formula; space group; case; functional; mean atomic volume [Å3/atom]; expt.
In₅AlP₆; Pm, #6; biaxial ε_∥ = +0.75%, (010) plane; DFT (PBEsol); 25; -
PbMnCdF₆; P312, #149; -; PET-OMat-S (machine-learned potential); 17; -
WO₂; I4₁/a, #88; -; r2SCAN+D3(BJ); 11; WO2 (P21/c): volume = 11.09 Å³/atom (diffraction)
CsCl-type SrO; -; external pressure of 5 GPa; DFT-LDA; 13; SrO (Fm-3m) at ambient pressure: volume = 17.19 Å³/atom (298 K, diffraction)
ordered In₀.₄Ga₀.₆As₀.₈Sb₀.₂; I4̄m2, #119; uniaxial [100] strain of +1%; r2SCAN meta-GGA; 26; -
MgCoPb; P4/nmm; -; PET-OMat-S (machine-learned potential); 20; -
MgCeRu₂P₂; P3̄m1, #164; -; r2SCAN meta-GGA; 16; -
GeF₄; C2/c, #15; -; HSE06+D3; 16; GeF4 (I-43m): volume = 16.50 Å³/atom (diffraction)
L21 MnCo₂Al; -; -; r2SCAN meta-GGA; 11; -
Ga3PAsSb; P3m1; P3m1 order with 33% unlike pairs; PET-MAD-S 1.6 (machine-learned potential); 24; -
KLaNb₂O₆; I4̄2m, #121; -; SevenNet-l3i5 (machine-learned potential); 13; -
Mg₂Pb₃S₃Se₂; R3̄m, #166; -; r2SCAN+SOC; 24; -